Computed values

Task: estimate the DFT (r2SCAN) result for CsNa₂CuO₂ (space group I4/mmm) (remark: without LO-TO splitting).
Answer: top zone-centre optical mode 607 cm^-1

Q: What does DFT (PBEsol) give for ScGaAlN3 (space group P3m1) (-1% uniaxial strain along [1-100]) (remark: without LO-TO splitting)?
A: The top zone-centre optical mode is 706 cm^-1.

Q: What does DFT (r2SCAN) give for Sc₂YAlN₄ (space group P3m1) (in the Sc₂InAlN₄ lattice) (remark: without LO-TO splitting)?
A: The top zone-centre optical mode is 772 cm^-1.

Q: What does DFT (PBEsol) give for CaLa2ZrO6 (space group R-3) (remark: without LO-TO splitting)?
A: The top zone-centre optical mode is 663 cm^-1.

Q: What does DFT (PBEsol) give for ordered Sn₀.₂Si₀.₈ (space group I4̄m2) (in the GeSi₄ lattice) (remark: without LO-TO splitting)?
A: The top zone-centre optical mode is 526 cm^-1.

Task: estimate the SevenNet-l3i5 (machine-learned potential) result for BaLaZn2Ga2 (space group P-3m1) (remark: without LO-TO splitting).
Answer: top zone-centre optical mode 131 cm^-1

Experiment gives unstrained BN (hexagonal layered (h-BN), P63/mmc) a highest zone-centre phonon of 1365 cm⁻¹ (powder, Raman spectroscopy).
Q: What does rVV10 give for BN (space group P6̄m2) (under uniaxial strain of -1.5% in the [11̄00] direction) (remark: without LO-TO splitting)?
A: The top zone-centre optical mode is 1373 cm^-1.

Task: estimate the PET-MAD-S 1.6+D3(BJ) (machine-learned potential) result for AgInCl4 (space group I-4) (remark: without LO-TO splitting).
Answer: top zone-centre optical mode 318 cm^-1

Task: estimate the DFT (PBEsol) result for CaY₂TiO₆ (space group R3) (in the CaIn₂TiO₆ lattice) (remark: without LO-TO splitting).
Answer: top zone-centre optical mode 680 cm^-1

Task: estimate the DFT (PBEsol) result for Zr₃Ni₂Ga (space group P4/mmm) (remark: without LO-TO splitting).
Answer: top zone-centre optical mode 215 cm^-1

In experiments on CuI (F-43m), the highest zone-centre phonon is 126 cm⁻¹ (300 K, inelastic neutron scattering).
Task: estimate the PET-MAD-S 1.6+D3(BJ) (machine-learned potential) result for CuI (space group P3̄m1) (remark: without LO-TO splitting).
Answer: top zone-centre optical mode 171 cm^-1

Q: What does DFT (PBEsol) give for Nb2Fe3Co (space group R-3m) (remark: without LO-TO splitting)?
A: The top zone-centre optical mode is 339 cm^-1.